Computed values

PBE run on Pt2Ge [P31m], Ga substituting for Ge (site 2 of 2), 1 in 9 finished: substitution energy = -0.32 eV
PBEsol run on monoclinic Sn₂Ge₃SeTe₄(010) [Cm], d_slab = 8.5 Å finished: mean nearest-neighbor separation = 2.750 angstrom
PBEsol run on orthorhombic HfPtSi(001) [Pnma], d_slab = 11.3 Å finished: E_surf = 2.62 J m⁻²
r2SCAN run on rhombohedral CsCd₄As₃(112̄0) [R3̄m], d_slab = 6.7 Å finished: valence band maximum below the vacuum level = 4.11 eV
PET-MAD-S 1.6 (machine-learned potential) run on monoclinic HfO₂ finished: volume = 11.6 Å^3/atom; vs measured: volume 11.53 Å³/atom (diffraction)
r2SCAN run on CoNiSi2 [Pmn21], (010) surface, 5.1 Å film finished: DOS within ~0.2 eV of EF = 0.850 states/eV per atom
optB86b-vdW run on orthorhombic CoFe(010) [Cmmm], d_slab = 16.0 Å finished: net spin moment = 2.16 Bohr magnetons per atom
PET-OMat-S (machine-learned potential) run on orthorhombic TiRuSi(001) [Pnma], d_slab = 14.5 Å finished: E_surf = 2.23 J m⁻²
PBE run on TiTaSi4 [P21/m], (010) surface, 3.6 Å film finished: DOS within ~0.2 eV of EF = 0.557 states/eV per atom
LDA run on orthorhombic Ge₂PBr [Pmn2₁] finished: bulk modulus B0 = 33 GPa
r2SCAN run on Cs7KF8 [Fm-3m] finished: conduction-band effective mass = 0.43 mₑ
HSE06 run on WSeTe [P63mc] finished: computed lowest direct bandgap = 1.899 eV
PBEsol run on 15R-ZnS [R3m] finished: computed lowest direct bandgap = 1.914 eV; vs measured: ZnS (cubic, F-43m): band gap 3.8 eV (single crystal)
PBE run on tetragonal ZrCuSi₂ [P4/nmm], point defect Ge_Si (8-fold site), site fraction 1/16 finished: DOS within ~0.4 eV of EF = 0.344 states/eV per atom
PBE+D3(BJ) run on rock-salt NaI(110), d_slab = 6.8 Å finished: valence band maximum below the vacuum level = 5.40 eV; vs measured: NaI (Fm-3m): ionisation energy 7.26 eV (photoelectric threshold)
PW91 run on t-Te(0001), d_slab = 10.0 Å finished: computed bandgap = 0.00 eV; vs measured: bulk Te (P3121): band gap 0.33 eV (0 K)